DFT results

With DFT (r2SCAN), we obtain for NbPt$_{6}$Zn (P4/mmm, no. 123) an average volume per atom of 15.2 A^3/atom. In the lab, TiO (Fm-3m) shows a volume of 9.89 Å³/atom (diffraction). With DFT (PBEsol), we obtain for titanium(II) oxide (P$\bar{6}$2m, no. 189) an average volume per atom of 10.1 A^3/atom. Calculations on Cu2HgSnS4 (C2) with PET-OMat-S (machine-learned potential) yield an average volume per atom of 21.9 A^3/atom. In the lab, ZrO2 (Pca21) shows a volume of 11.28 Å³/atom (diffraction). Calculations on ZrO2 (Pca21) with PET-MAD-S 1.6 (machine-learned potential) yield an average volume per atom of 11.4 A^3/atom. With DFT (PBEsol), we obtain for RuAuCd$_{2}$In$_{2}$ (P4/mmm, no. 123) an average volume per atom of 21.8 A^3/atom. Calculations on Y$_{2}$ZrO$_{3}$ (P$\bar{3}$m1, no. 164) with MACE-MPA-0 (machine-learned potential) yield an average volume per atom of 13.8 A^3/atom. With DFT (r2SCAN), we obtain for BaTa$_{2}$S$_{6}$ (C2/m, no. 12) an average volume per atom of 27.1 A^3/atom. Calculations on RbGaTe$_{2}$ (Ama2, no. 40) with PET-MAD-S 1.6 (machine-learned potential) yield an average volume per atom of 43.8 A^3/atom. Calculations on CsKSe (P4/nmm, no. 129) with hybrid DFT (HSE06) yield an average volume per atom of 40.5 A^3/atom. Calculations on Rb$_{2}$SnSe$_{2}$O$_{8}$ (R$\bar{3}$m, no. 166) with OFR2 yield an average volume per atom of 15.9 A^3/atom. Calculations on Si$_{2}$C$_{3}$ (Imma, no. 74) with GFN1-xTB (tight binding) yield an average volume per atom of 11.3 A^3/atom. Calculations on Mg$_{3}$MnN$_{2}$O (P4/mmm, no. 123) with DFT (PBEsol) yield an average volume per atom of 10.7 A^3/atom. With MACE-MPA-0 (machine-learned potential), we obtain for UAs2O6 (P-3m1) an average volume per atom of 12.2 A^3/atom. Calculations on Ru$_{9}$Al (P$\bar{6}$m2, no. 187) with SevenNet-0 (machine-learned potential) yield an average volume per atom of 14.0 A^3/atom. Calculations on Au$_{3}$AgSn$_{3}$ (Cm, no. 8) (+1% equibiaxial strain in (100)) with DFT (PBEsol) yield an average volume per atom of 21.7 A^3/atom. Experimentally, ZnO (P63mc) has a volume of 11.90 Å³/atom (298 K, diffraction). Calculations on zinc monoxide (P3m1, no. 156) with rigid-ion Morse (force field) yield an average volume per atom of 11.7 A^3/atom. When unstrained C10H18Br2N4S2Sn (P-1) is measured, the volume is 11.75 Å³/atom (293 K, diffraction). With PET-MAD-S 1.6+D3(BJ) (machine-learned potential), we obtain for C$_{10}$H$_{18}$Br$_{2}$N$_{4}$S$_{2}$Sn (P$\bar{1}$, no. 2) (uniaxial [010] strain of -1.2%) an average volume per atom of 11.2 A^3/atom. With DFT (r2SCAN), we obtain for SrLa2SnO6 (R3) (R3 order with 71% unlike pairs) (remark: doubtful: a label or description may not fit the structure that was computed) an average volume per atom of 15.8 A^3/atom. Calculations on SnSSe (P6$_{3}$mc, no. 186) (+2% equibiaxial strain in (0001)) with PET-OMat-S+D3(BJ) (machine-learned potential) yield an average volume per atom of 24.7 A^3/atom. Calculations on Cd4HgZnTe6 (P3m1) with PET-OMAD-S (machine-learned potential) yield an average volume per atom of 33.3 A^3/atom. Calculations on silicon mononitride (Pnnm, no. 58) (at a pressure of 8 GPa) with DFT (PBEsol) yield an average volume per atom of 11.8 A^3/atom. With rev-vdW-DF2, we obtain for Hf3PtSe8 (P1) (-2% biaxial strain in the (001) plane) an average volume per atom of 23.4 A^3/atom. With DFT (r2SCAN), we obtain for FeCoNi$_{6}$B$_{4}$ (Amm2, no. 38) (at a pressure of 8 GPa) an average volume per atom of 8.4 A^3/atom. Calculations on BaRa$_{2}$Sc$_{3}$Si$_{3}$H$_{3}$ (R3, no. 146) with PET-MAD-S 1.6 (machine-learned potential) yield an average volume per atom of 25.7 A^3/atom. With DFT (r2SCAN), we obtain for MgCu2HfTe4 (I-42m) an average volume per atom of 29.8 A^3/atom. Calculations on CoPtNi$_{3}$Al$_{5}$ (P4mm, no. 99) (9% unlike-species pairs, P4mm ordering) with MACE-MPA-0 (machine-learned potential) yield an average volume per atom of 12.4 A^3/atom. When MgCd (Pmma) is measured, the volume is 21.31 Å³/atom (diffraction). Calculations on MgCd (Pmma) with DFT (PBEsol) yield an average volume per atom of 20.5 A^3/atom. With SevenNet-l3i5+D3(BJ) (machine-learned potential), we obtain for MgCd2Zn2O5 (Cc) an average volume per atom of 13.7 A^3/atom. With DFT (PBEsol), we obtain for Mg$_{2}$Pt$_{4}$AlGa$_{3}$ (C2/c, no. 15) an average volume per atom of 16.6 A^3/atom. Calculations on SrSbS4 (P-1) (+1.5% biaxial strain in the (001) plane) with MACE-MPA-0 (machine-learned potential) yield an average volume per atom of 27.5 A^3/atom. With DFT (r2SCAN), we obtain for Sn$_{2}$GePb (P$\bar{6}$m2, no. 187) an average volume per atom of 33.5 A^3/atom. With SevenNet-0 (machine-learned potential), we obtain for Co$_{2}$Ni$_{2}$AgAl$_{5}$ (P2/m, no. 10) an average volume per atom of 12.8 A^3/atom.